Crystal; Symmetry; Functional; r2SCAN gap with SOC [eV]; lab value
Tl2(IO3)3; P-1; r2SCAN + spin-orbit coupling; 2.26; -
high-temperature monoclinic bismuth phosphate; -; r2SCAN + spin-orbit coupling; 3.89; optical gap = 4.2 eV (from a Tauc plot for an indirect gap, at an unstated temperature, by diffuse reflectance, on a powder)
Na3AgS2; Ibam; r2SCAN + spin-orbit coupling; 2.67; -
KPF6 (potassium hexafluorophosphate); Fm-3m; r2SCAN + spin-orbit coupling; 8.25; -
Cs2CaCe2S6; C2/m; r2SCAN + spin-orbit coupling; 1.43; -
InBr3 (indium(III) bromide); R-3; r2SCAN + spin-orbit coupling; 3.10; -
FeSeS; P2/m; r2SCAN + spin-orbit coupling; 0.81; -
RbTlSe3; Cmc21; r2SCAN + spin-orbit coupling; 0.78; -
MgHg3Te4; I-42m; r2SCAN + spin-orbit coupling; 0.19; -
LiGeTaO5; P21/c; r2SCAN + spin-orbit coupling; 4.37; -
MgZn3Se4; P-43m; r2SCAN + spin-orbit coupling; 2.01; -
HgBr2 (mercuric bromide); Cmc21; r2SCAN + spin-orbit coupling; 2.56; band gap = 3.6 eV
C20H30N4O10; P-1; r2SCAN + spin-orbit coupling; 3.68; -
Ba2Hf7O16; R-3; r2SCAN + spin-orbit coupling; 4.62; -
La2ZrO5; Pnma; r2SCAN + spin-orbit coupling; 4.24; -
Ga(SO4)F; C2/c; r2SCAN + spin-orbit coupling; 4.97; -